Compound & Symmetry & expt. & Theory & Computed energy band gap [eV] \\
\hline
InAl4P5 & Cmc2_1 & - & hybrid DFT (HSE06) & 2.58 \\
PbPtSnO6 & P4_2nm & - & r²SCAN+rVV10 & 0.74 \\
ZnSc2Se4 & Fd-3m & band gap = 1.33 eV (powder, band-to-band photoluminescence peak) & an optimally tuned hybrid with spin-orbit coupling & 1.26 \\
Lu6Os6Ga16Si & R3m & - & DFT (r2SCAN) & 0.00 \\
BaNb2O6 & Pbam & BaNb2O6 (C2221): band gap = 3.77 eV (powder, diffuse reflectance) & r²SCANh & 3.95 \\
CuGe2N3 & Cmc2_1 & - & hybrid DFT (HSE06) & 1.53 \\
Na16W7TeO32 & P-43m & - & hybrid DFT (HSE06) & 5.30 \\
V2Mo2O11 & C2 & - & hybrid DFT (HSE06) & 2.47 \\
germanium monosulfide & Ama2 & GeS (orthorhombic): band gap = 1.6 eV (indirect) & hybrid DFT (HSE06) & 0.82 \\
Cu4TiS4 & I-42m & - & hybrid DFT (HSE06) & 2.47 \\
SnS2 & Fd-3m & SnS2 (2H): band gap = 2.18 eV & DD-RSH-CAM with spin-orbit coupling & 2.43 \\
beryllium silicate & P-1 & Be2SiO4 (R-3): band gap = 8.5 eV (single crystal, 300 K, estimate from VUV reflection and luminescence excitation spectra) & hybrid DFT (HSE06) & 7.12 \\
La7O6(O2)5 & C2/m & - & hybrid DFT (HSE06) & 1.84 \\
Li3B3Te2O12 & Ia-3d & - & DD-r²SCANH with spin-orbit coupling & 6.70 \\
As2OS2 & P21/c & - & HSE06+D3 & 3.25 \\
rock-salt MnO & Fm-3m & band gap = 3.6 eV (manganosite) & hybrid DFT (HSE06) & 2.97 \\